First-principles data

monoclinic HfPtS$_{4}$ (P2/m), +0.75% equibiaxial strain in (100) by r2SCAN+D3(BJ) => a 5.740 Å, lattice constant b 3.616 Å, c-axis lattice parameter 5.972 Å, mass density 6.725 g/cm^3, average distance from each atom to its closest neighbor 2.441 Å, shortest Hf nearest-neighbour distance 2.533 Å
wurtzite AlSb (P63mc) by r2SCAN+rVV10 (remark: without LO-TO splitting) => highest Γ-point phonon frequency 327 cm⁻¹; vs observed: AlSb (F-43m): highest zone-centre phonon 319 cm⁻¹ (infrared reststrahlen reflectivity)
tetragonal Mg$_{3}$FeTe$_{4}$ (P$\bar{4}$m2), +2.4% equibiaxial strain in (110) by DFT-LDA => out-of-plane strain ε$_{⊥}$ for the (110) orientation -3.507 %
hexagonal titanium (P6/mmm), +1.6% equibiaxial strain in (11$\bar{2}$0) by GFN1-xTB (tight binding) (remark: without LO-TO splitting) => highest Γ-point phonon frequency 279 cm⁻¹
rhombohedral ZnFeC$_{2}$O$_{6}$ (R$\bar{3}$) by PET-OMat-S (machine-learned potential) => G$_{Hill}$ 51.70 GPa, Hill Young's modulus E$_{H}$ 133.8 GPa, elastic stiffness c11 229.3 GPa, elastic stiffness c12 89.44 GPa, elastic stiffness c13 58.96 GPa, elastic stiffness c33 140.2 GPa
monoclinic CdSe$_{2}$O$_{5}$ (C2/c) by DFT-LDA => theoretical E$_{gap}$ 3.0 eV
cubic Pd$_{2}$AgBi (Fm$\bar{3}$m) by PET-OMAD-S (machine-learned potential) => volume 18 Å³/atom
SnAs2Se4, sheet, on the lattice of SnSc2Se4 by rev-vdW-DF2 (remark: doubtful) => conduction band minimum below the vacuum level 4.9 eV
rock-salt tantalum carbide, +1.5% [001] uniaxial strain by DFT (PBEsol) (remark: without LO-TO splitting) => highest Γ-point phonon frequency 567 cm⁻¹
tetragonal MgSnO$_{2}$ (P4mm), pressure: 6 GPa by PBEsol+D3 => volume 14 Å³/atom
trigonal calcium phosphide (P$\bar{3}$m1), +2% [11$\bar{2}$0] uniaxial strain by DFT (PBEsol) => effective mass of electrons 0.49 mₑ
NbRuN2Br2 (P-6m2) by DFT (PBEsol) => mass density 6.192 g/cm^3, average distance from each atom to its closest neighbor 2.193 Å, a 3.376 Å, c-axis lattice parameter 10.38 Å, ⟨d⟩ from the Ru site to its 6 NNs 2.666 Å